DFT results

nickel tin phosphide (NiSn2P3) (No. 8) by OFR2 => calculated band gap 0.00 eV
C4H8I4Sn (P-421c) by HSE06+D3(BJ) => calculated band gap 4.15 eV
Li2InGaSSe3 (No. 1) by rVV10 => calculated band gap 1.85 eV
CuWO3F2 (No. 11), 8 GPa by DFT-HSE06 (remark: doubtful: the k-points may have missed a band edge, or a crossing of bands) => calculated band gap 4.29 eV
MgAg2TeSe4 (No. 74), ordered Imma structure with 62% unlike-atom pairs by DFT-HSE06 => calculated band gap 0.00 eV
manganese ruthenium gold antimonide (Mn2RuAuSb2) (No. 115) by WC => calculated band gap 0.00 eV
fergusonite lutetium niobate (No. 15) by HISS => calculated band gap 6.08 eV
intermetallic BaYBi (No. 139) by HSE12s => calculated band gap 0.00 eV
molybdenum(VI) oxide (MoO3) (No. 63), -1% strain applied along the [100] axis by r2SCAN+rVV10 => calculated band gap 0.32 eV; vs experimental value: unstrained MoO3 (orthorhombic alpha-MoO3, Pnma): band gap = 3.2 eV
GeHBr3 (No. 173) by DFT (LDA) => calculated band gap 3.18 eV
MgY2Ag (P4/mmm) by DFT-HSE06 => calculated band gap 0.00 eV
silver lithium titanium sulfide (Ag2Li2TiS4) (No. 121), -2% strain applied along the [001] axis by DFT-PBEsol => calculated band gap 1.66 eV
CsKIn2F6 (R3), +1.6% biaxial strain in the (10-10) plane by DFT-HSE06 => calculated band gap 4.11 eV
orthorhombic barium disilicide, 2 GPa by sX-LDA => calculated band gap 0.89 eV; vs experimental value: BaSi2 (Pnma) at ambient pressure: band gap = 1.3 eV
C4H12Cl2PtS2 (P21/c), at 0.5 GPa by ωB97X => calculated band gap 9.16 eV
Sn6Ge5Si (No. 156), ε_biax = -0.8% in the (0001) plane by DFT-HSE06 => calculated band gap 0.00 eV
intermetallic MgScRhPt (No. 129) by HSE12s => calculated band gap 0.00 eV
magnesium lead selenide (MgPbSe2) (No. 123) by HSE12s => calculated band gap 0.00 eV
stannite-type Cu2ZnGeTe4, ε_biax = +1% in the (110) plane by DFT-PBEsol => calculated band gap 0.00 eV
barium zirconium sulfide (BaZrS4) (No. 15), in the BaTiS4 lattice by AM05 => calculated band gap 1.72 eV
CdAsP (No. 5), 2 GPa by HSEsol => calculated band gap 0.00 eV
In7AsSb6 (No. 119) by HISS+SOC => calculated band gap 0.22 eV
cesium rubidium potassium chloride (CsRbK4Cl6) (No. 12), in the CsRbK4Br6 lattice by DFT-HSE06 => calculated band gap 5.84 eV
stannous bromide (SnBr2) (No. 62) by evGW@r2SCAN => calculated band gap 3.83 eV; vs experimental value: band gap = 3.4 eV (powder, 300 K, diffuse reflectance)
calcium tin telluride (CaSn2Te3) (No. 71) by DFT-r2SCAN => calculated band gap 0.77 eV
copper metavanadate (CuV2O6) (No. 2), uniaxially strained by +2% along [001], zero transverse strain by HISS => calculated band gap 4.41 eV
C40 CrSi2 (P6222), -0.75% biaxial strain in the (0001) plane by DFT-HSE06 => calculated band gap 1.42 eV; vs experimental value: unstrained CrSi2 (P6222): band gap = 0.35 eV
Bi2S2ICl (No. 156) by DFT (LDA) => calculated band gap 0.79 eV
lead mercury telluride (Pb3HgTe4) (No. 123), 8 GPa by DFT-PBEsol => calculated band gap 0.00 eV
BaSrAg2Au2Sn2Se8 (No. 3) by DFT-r2SCAN => calculated band gap 0.58 eV
Sr2AgO2I (R-3m) by evGW@r2SCAN => calculated band gap 5.19 eV
cesium tantalum selenide (Cs3TaSe4) (No. 121) by HSEsol => calculated band gap 3.10 eV